First-principles data

With rSCAN, we obtain for the (010) surface of AlB$_3$N$_2$P$_2$ (Cm, No. 8) (7.6 Å film) an IP of 5.0 eV.

Calculations on a 2D slab of orthorhombic germanium monosulfide (1 layer) with HSE06@PBE yield an IP of 5.3 eV. Experiment gives GeS (orthorhombic (GeS-type, Pnma)) an ionisation energy of 5.7 eV (photoemission).

With PBE+D3(BJ), we obtain for a 2D slab of CdGeI$_6$ (P312, No. 149) (2 layers) an IP of 6.0 eV.

With r²SCAN+rVV10, we obtain for a sheet of SnGeS2 (Pmc21) (4 layers) (remark: doubtful) an IP of 5.2 eV.

Calculations on the neutral Br vacancy (VBr) in a sheet of CaBr$_2$ (calcium bromide) (36-atom cell) with PBE+D3(BJ) (remark: doubtful) yield an IP of 4.5 eV.

With PBE, we obtain for the (11$\bar{2}$0) surface of α-germanium telluride (4.2 Å film) an IP of 4.6 eV.

Calculations on the (100) surface of Cd$_3$Hg$_2$SeTe$_4$ (I$\bar{4}$m2, No. 119) (7.0 Å film) with PBE yield an IP of 5.1 eV.

With r²SCAN, we obtain for the (11-20) surface of Zn4SSe3 (R3m) (9.8 Å film) an IP of 6.0 eV.

With r²SCAN+D3(BJ)-ATM, we obtain for a 2D slab of ordered Sc$_2$Se$_{0.5}$S$_{2.5}$ (remark: doubtful) an IP of 6.8 eV.

Calculations on a 2D slab of epsilon-gallium selenide (4 layers) with HSE06@PBE yield an IP of 5.5 eV. As measured, GaSe (P-6m2) has an ionisation energy of 5.4 eV (ultraviolet photoemission in ultrahigh vacuum).

Calculations on the (010) surface of Ga$_3$As$_2$Sb (Imm2, No. 44) (12.3 Å film) with PBEsol yield an IP of 4.6 eV.

With PBEsol, we obtain for the (11$\bar{2}$0) surface of ordered Sc$_{0.5}$Ga$_{0.5}$N (P3m1, No. 156) (5.1 Å film) an IP of 4.5 eV.

With r²SCAN+rVV10, we obtain for the (101) surface of TlInSe$_2$ (thallium indium diselenide) (I4/mcm, No. 140) (7.6 Å film) an IP of 5.0 eV.

Calculations on a sheet of PbCdI4 (P2/m) (1 layer) with PBE+D3(BJ) yield an IP of 6.1 eV.

With HSE06@PBE, we obtain for the (010) surface of PbSnS$_2$ (Amm2, No. 38) (4.1 Å film) an IP of 5.5 eV.

Calculations on a 2D slab of SnGeSeTe (Pmc2$_1$, No. 26) (4 layers) with HSE06@PBE (remark: doubtful) yield an IP of 4.5 eV.

Calculations on a sheet of HfZrSe4 (C2/m) (1 layer) with LDA yield an IP of 5.7 eV.

With r²SCAN, we obtain for the (100) surface of SiGe$_5$ (I$\bar{4}$m2, No. 119) (8.0 Å film, hydrogen-capped) an IP of 4.6 eV.

Calculations on the (11$\bar{2}$0) surface of InAlPSb (R3m, No. 160) (8.6 Å film) with PBE+D3(BJ) yield an IP of 5.1 eV.

Calculations on the (100) surface of ordered Ga$_{0.5}$Al$_{0.5}$N (Pmn2$_1$, No. 31) (4.8 Å film) with HSE06@PBE yield an IP of 6.3 eV.

Calculations on the (111) surface of Ca$_2$Si (dicalcium silicide) (Fm$\bar{3}$m, No. 225) (12.4 Å film) with r²SCAN+D3(BJ) yield an IP of 2.9 eV.

With PBEsol, we obtain for the (11$\bar{2}$0) surface of 2H-copper indium oxide (6.6 Å film) an IP of 4.8 eV.

With PBEsol, we obtain for the (11$\bar{2}$0) surface of HgZnSSe (R3m, No. 160) (4.1 Å film) an IP of 5.7 eV.

With rev-vdW-DF2, we obtain for the (100) surface of matlockite-type PbFBr (6.2 Å film) an IP of 5.9 eV.